Simulation summary

LDA run on Al2Ga6TeS5Se2 in No. 8 (remark: doubtful: it includes the strain energy of another functional's geometry) finished: ΔE_mix vs. P3m1 AlGa3Te3Se and P3m1 AlGa3S3Se = 16.25 meV/atom
LDA run on ScZn2Ga in No. 123, neutral Ga monovacancy (VGa), 32-atom simulation cell, with respect to the elemental phases (remark: doubtful: it includes the strain energy of another functional's geometry) finished: formation energy = 1.99 eV
PBEsol+DMFT run on CsRb2OsO4 in No. 119, substitutional Ru impurity at the Os site (RuOs), substituted fraction x = 1/4 finished: maximum long-time d-shell magnetic moment in the paramagnetic phase = 2.171 Bohr magnetons, maximum equal-time d-shell moment = 2.432 Bohr magnetons
r2SCAN-L run on ZrNi4Ga in No. 216, neutral Ni monovacancy (VNi), 24-atom simulation cell, with respect to the elemental phases finished: formation energy = 1.24 eV
DSH run on bixbyite In2O3 in Ia-3, Cr substituting for In (site 1 of 2), 1 in 16 (remark: doubtful) finished: calculated widest gap in the density of states around EF = 3.744 eV [measured: undoped In2O3 (Ia-3): band gap = 2.95 eV (ceramic, diffuse reflectance)]
HSE06 run on half-Heusler ZrIrAs (110), slab thickness = 17.2 Å finished: IP = 4.05 eV
r2SCAN+D3(BJ) run on Hf4SnSe8Te2 in No. 156, substitutional As impurity at the Te site (AsTe) (site 1 of 2), substituted fraction x = 1/6 finished: unit-cell edge length a = 3.790 Å, lattice parameter c = 31.66 Å, average of the 3 shortest interatomic distances from the doping site = 2.658 Å, volume change per atom = -1.045 %
r2SCAN run on CsRb2Au3Sb2 in No. 166 finished: cell volume per atom = 34.6 Å³/atom